Computed values

WMo₂CrN₄ [P3m1], substitutional C on the N site (C_N) (site 5 of 8), x_C = 12.5% by PBEsol+DMFT → largest local d moment surviving at long times in the paramagnet 0.469 μ_B, largest instantaneous d-electron local moment 1.981 μ_B
BaMnAs₂O₈ (100) surface [C2/m], film thickness 12.1 Å by DFT-PBEsol (remark: not the ground state) → ionization potential (IP) 6.34 eV
B2 PdAl [Pm3̄m], substitutional vanadium on the Al site, substitution level 1/16 by DFT-PBEsol (remark: doubtful) → substitution energy 1.78 eV
Sr₂Ir₃CuGe₄ [C222] by AM05 → N(E) within ~0.4 eV of E_F 0.580 states/eV per atom
In2TeSe [Cm], sheet, 4 layers by MGGAC (remark: doubtful) → ionization potential (IP) 5.63 eV
AgCd₂InS₄ [I4̄2m], substitutional Ti on the In site (Ti_In), substitution level 1/5 by TM (remark: doubtful: it includes the strain energy of another functional's geometry) → substitution energy -1.05 eV
niobium subcarbide (Nb₂C) [P3̄m1], substitutional O on the C site (O_C), substitution level 1/9 by DFT-HSE06 → substitution energy -1.64 eV
Nb₅Se₄ [I4/m], substitutional vanadium on the Nb site (7-fold site), substitution level 1/15 by WC → N(E) within ~0.4 eV of E_F 0.599 states/eV per atom
Ti₃AuAl₂ (100) surface [Cmmm], film thickness 3.9 Å by DFT-PBEsol → surface energy 1.94 J/m^2
TaWS₃Se [Pm], nanosheet, 3 layers thick by DFT-r2SCAN → theoretical E_g 0.00 eV
Pt₃Cu₂Al₃ [P4mm], substitutional Au on the Cu site (Au_Cu) (next to 8 Al and 4 Pt), substitution level 1/8 by r2SCAN+rVV10 → N(E) within ~0.4 eV of E_F 0.343 states/eV per atom
NaAlSe2 [I-42d], neutral Se vacancy, 32-atom cell by DFT-HSE06 → mean outward NN displacement Δr around the defect -0.529 Å, maximum change in position of a host atom 0.791 Å
palmierite-type strontium orthovanadate, substitutional Sn on the vanadium site (Sn_V), x_Sn = 25% by DFT-HSE06 → theoretical largest gap near E_F 3.809 eV, total spin moment m_s of the cell 1 μ_B [experimental value: undoped Sr3V2O8 (R-3m): band gap = 3.45 eV (powder, 295 K, UV-visible diffuse reflectance)]
KLiS (112̄0) surface [P6₃/mmc], film thickness 4.2 Å by DFT-r2SCAN → theoretical E_g 2.55 eV
Ba₃GeO₅ [P4̄3m], substitutional Ga on the Ge site (Ga_Ge), substitution level 1/4 by DFT-r2SCAN → total spin moment m_s of the cell 1 μ_B, largest on-site spin moment 0.249 μ_B
ordered PbS₀.₅Se₀.₂₅Te₀.₂₅ (101̄0) surface [R3̄m], film thickness 3.7 Å by r2SCAN+rVV10 → ionization potential (IP) 4.59 eV
Ba₂Cu₃O₅ [Cmmm] by optPBE-vdW (remark: doubtful: it includes the strain energy of another functional's geometry) → enthalpy of formation -1.62 eV per atom
TaNbAgS₄, neutral vacancy on the Nb sublattice (V_Nb) in a sheet, periodic cell with 28 atoms by DFT-PBEsol (remark: doubtful) → work function Φ 5.93 eV
Mg₈LaAg₄ [I4/mmm], neutral vacancy on the La sublattice (V_La), vs. pure elements, 52 atoms/cell by PET-OMat-S (machine-learned potential) → defect formation energy 1.93 eV
D019 Ti₃In, substitutional Pb on the In site (Pb_In), substitution level 1/6 by optB88-vdW → N(E) within ~0.4 eV of E_F 1.277 states/eV per atom
Sc₂CrH₆ [Fm3̄m], substitutional Mo on the Cr site (Mo_Cr), substitution level 1/4 by r2SCAN+rVV10 → substitution energy 0.30 eV
ordered Cs₀.₅Li₀.₅I (100) surface [P4/nmm], film thickness 11.0 Å by rev-vdW-DF2 → electron affinity 2.07 eV
InSb₂O₄Br [P4/mmm], neutral vacancy on the In sublattice (V_In), vs. pure elements, 32 atoms/cell by DFT-r2SCAN → defect formation energy 6.28 eV
c-Zr3N4 [I-43d], Fe substituting for Zr, 1 in 12 by PBEsol+U (remark: doubtful: the moment doesn't fit the electron count, so bands are partly filled on this k-mesh) → total spin moment m_s of the cell 5.105 μ_B, largest on-site spin moment 4.011 μ_B